Computed values

Ru$_3$Sb (ruthenium antimonide) (space group Pm-3m), in the unit cell of Ni$_3$Sb by DFT (PBEsol) → average nearest-neighbour interatomic distance 2.603 Å, avg. NN distance at the Ru site (12 neighbors) 2.603 Å
ordered Ge$_{0.3}$Si$_{0.7}$ (space group R3m), (0001) plane strained biaxially by +3%, remaining dimensions unchanged by DFT (PBE) → average nearest-neighbour interatomic distance 2.421 Å, shortest Si–neighbor distance in the first coordination shell 2.382 Å, longest Si bond length in the first coordination shell 2.465 Å
Lu$_2$Si$_2$O$_7$ (space group Fd-3m) by HSE06@PBE → theoretical electronic band gap 7.17 eV [lab value: Lu2Si2O7 (C2/m): optical gap 7.15 eV (10 K, exciton peak in synchrotron VUV luminescence excitation)]
Sr$_2$ZnS$_3$ (strontium zinc sulfide) (space group Pnma) by HSE06@PBE → theoretical direct band gap 3.488 eV
Na$_2$TaNbO$_6$ (sodium tantalum niobium oxide) (space group Fm-3m) by B3LYP → theoretical electronic band gap 3.54 eV
WCl6 (space group Im-3m) by DFT-LDA (remark: doubtful: it includes the strain energy of another functional's geometry) → E$_f$ -1.02 eV/atom [lab value: WCl6 (R-3): formation enthalpy -602.5 kJ/mol (298 K)]
CuGaS$_2$ (copper gallium sulfide) (space group R-3m), (0001) plane strained biaxially by -1.5% by r2SCAN meta-GGA → D(E) averaged from about 0.2 eV below to about 0.2 eV above E$_F$ 0.289 states/eV per atom, Fermi velocity averaged over the Fermi surface 3.847 10⁵ m/s, E(ε) − E(0) 4.791 meV/atom, mean in-plane stress (negative in compression) -3.103 GPa
hexagonal GeSb$_2$Te$_4$ (space group R-3m) by rev-vdW-DF2 → mean atomic volume 30.0 Å³ per atom
In$_2$BAlN$_4$ (space group Pm) by DFT-LDA → theoretical electronic band gap 0.62 eV
rhombohedral BaTiO$_3$ (space group R3m), (0001) plane strained biaxially by -1% by AM05 → mean atomic volume 12.8 Å³ per atom [lab value: unstrained BaTiO3 (R3m): volume 12.84 Å³/atom (diffraction)]
WZrS4, sheet, on the lattice of WMoS4 by r2SCAN meta-GGA → work function Φ 5.42 eV
Na$_2$LiF$_3$ (sodium lithium fluoride) (space group P-3m1), (0001) plane strained biaxially by +2%, remaining dimensions unchanged by PBEsol+D3(BJ) → lowest zone-center optical phonon frequency (negative if imaginary) 149.0 1/cm